Computed values

Task: estimate the r2SCAN+SOC result for GaNbTiHf (P4mm).
Answer: volume per atom 17.8 Å3/atom

Q: What does PBEsol give for Ca3BaO4 (Cmmm)?
A: The volume per atom is 15.4 Å3/atom.

Q: What does WC give for ReFeRhGe (F-43m)?
A: The volume per atom is 13.6 Å3/atom.

Task: estimate the HSE06 result for TaAlPb2O6 (P4/mmm) (remark: doubtful: it includes the strain energy of another functional's geometry).
Answer: formation energy per atom -2.27 eV atom⁻¹

Task: estimate the SevenNet-0 (machine-learned potential) result for InSc2N (R-3m) (+1% uniaxial strain parallel to [0001]).
Answer: volume per atom 17.4 Å3/atom

Task: estimate the PBEsol result for LaCrO3 (R-3c) (remark: doubtful).
Answer: mh* (harmonic average over directions) 4.307 m₀

Task: estimate the MS2 result for GaAlAg2Te4 (I-4).
Answer: calculated min. direct gap 1.010 eV

Q: What does HISS give for alpha-NiMoO4 (C2/m) (+1.6% biaxial strain in the (001) plane)?
A: The effective mass of electrons is 3.57 m₀.

Task: estimate the MS0 result for Zr4N5 (I4/m) (-0.8% (001) biaxial strain).
Answer: density of states within about 0.2 eV of the Fermi energy 0.184 states/eV per atom

Task: estimate the r2SCAN+rVV10 result for Mo4SeTe7 (P3m1).
Answer: volume per atom 25.1 Å3/atom

Task: estimate the vdW-DF result for SnSrSe2 (Pmc21) (remark: doubtful).
Answer: mh* (harmonic average over directions) 0.165 m₀

Task: estimate the PBEsol result for Ti2Co3S2 (R-3m) (fixed Co3Sn2S2 cell).
Answer: calculated bandgap 0.00 eV

Task: estimate the v2-sregTM result for ZrTeSe4 (C2/m) (-1.5% biaxial strain in the (100) plane) (remark: doubtful).
Answer: effective mass of electrons 0.54 m₀

Q: What does r²SCAN give for CuAg2PS4 (Aem2)?
A: The formation energy per atom is -0.31 eV atom⁻¹.

Task: estimate the HSE06 result for Cs2HAuI6 (I4/mmm).
Answer: effective mass of electrons 0.73 m₀

Task: estimate the OFR2 result for PtVTi2N (P4/mmm).
Answer: formation energy per atom -1.19 eV atom⁻¹

Task: estimate the PBEsol+D3(BJ) result for C4H8CuN2O4 (P21/c) (at a pressure of 6 GPa).
Answer: calculated bandgap 0.58 eV

Experiment gives Cd2As2O7 (C2/m) a volume of 13.55 Å³/atom (293 K, diffraction).
Q: What does rSCAN give for Cd2As2O7 (cadmium pyroarsenate) (P-1)?
A: The volume per atom is 13.8 Å3/atom.

Q: What does r²SCAN give for GaKBr6 (P1) (-3% uniaxial strain parallel to [001])?
A: The cell length a is 6.425 angstrom, the b is 6.764 angstrom, the cell parameter along the c axis is 7.149 angstrom, the D_calc is 3.236 g/cm3, the average nearest-neighbour interatomic distance is 2.490 angstrom and the distance from potassium to the closest atom in its first coordination shell is 3.396 angstrom.

Task: estimate the rVV10 result for Si2H2Cl4 (P21/c) (remark: doubtful).
Answer: effective mass of electrons 1.77 m₀

Q: What does GFN1-xTB (tight binding) give for Ga5InBAs7 (R3m)?
A: The volume per atom is 22.6 Å3/atom.

Task: estimate the HSE06 result for RuAl2 (Fddd) (-1% biaxial strain in the (001) plane).
Answer: calculated min. direct gap 1.766 eV, E_strained − E_unstrained 3.419 meV per atom and mean in-plane stress (negative in compression) -4.111 GPa

Task: estimate the vdW-DF3-opt1 result for CuAg3Se2 (R-3m).
Answer: calculated min. direct gap 1.118 eV

Q: What does EAM (force field) give for Ti2MoCu (Fm-3m)?
A: The lowest ω_opt(Γ) (< 0 if imaginary) is 193.3 cm-1.